Simulation summary

With DFT (r2SCAN), we obtain for Fe3Al8 [C2/c] a formation enthalpy of -0.22 eV per atom. Calculations on σ-Ni2P2O7 (temperature: 500) with r2SCAN+U yield a Γ_4ph/Γ_total of heat-carrying phonons at 500 K (r2SCAN+U, BTE) of 25.0 % and a MFP above which phonons contribute half of κ_L at 500 K from the Boltzmann transport equation with r²SCAN+U of 12.2 nm. With perturbation theory (r2SCAN), we obtain for Mg2Sn2As3P [C2, no. 5] (temperature: 900, bands: hse06, carriers: electrons, doping: 19) an optical dielectric constant (AMSET input) of 9.3. Calculations on Y2Ni3Si5 [Ibam] with DFT (r2SCAN) yield a shear elastic modulus of 84 GPa and a Young's modulus of 211 GPa. Calculations on the (11-24) surface of VPtAl [P6_3/mmc, no. 194] with DFT (r2SCAN) yield a surface formation energy of 1.80 J/m^2. As measured, FeCo (Pm-3m) has a bulk modulus of 188 GPa (300 K). With r2SCAN, Reuss's bound at 300 K, we obtain for FeCo [Fd-3m, no. 227] a bulk modulus (Reuss bound) at 300 K calculated with r²SCAN of 190.7 GPa. Calculations on alpha-quartz BeF2 with Boltzmann equation in r2SCAN+U yield a relative contribution of phonon coherences to the lattice thermal conductivity at 300 K (BTE, r2SCAN+U) of 16.00 %, a ratio of κ_ph along the most conductive direction to that along the least conductive (300 K, Boltzmann equation, r²SCAN+U) of 1.51, a lowest directional κ_L at 300 K (r2SCAN+U, phonon BTE) of 2.36 W/(m·K), an average frequency-normalised phonon broadening at 300 K from r2SCAN+U Boltzmann transport calculations of 4.00 % and an average lattice thermal conductivity at 300 K (r2SCAN+U) of 2.77 W/(m·K). With DFT (r2SCAN), we obtain for Fe5Co3 [Im-3m] a volume of 11.4 Å^3/atom.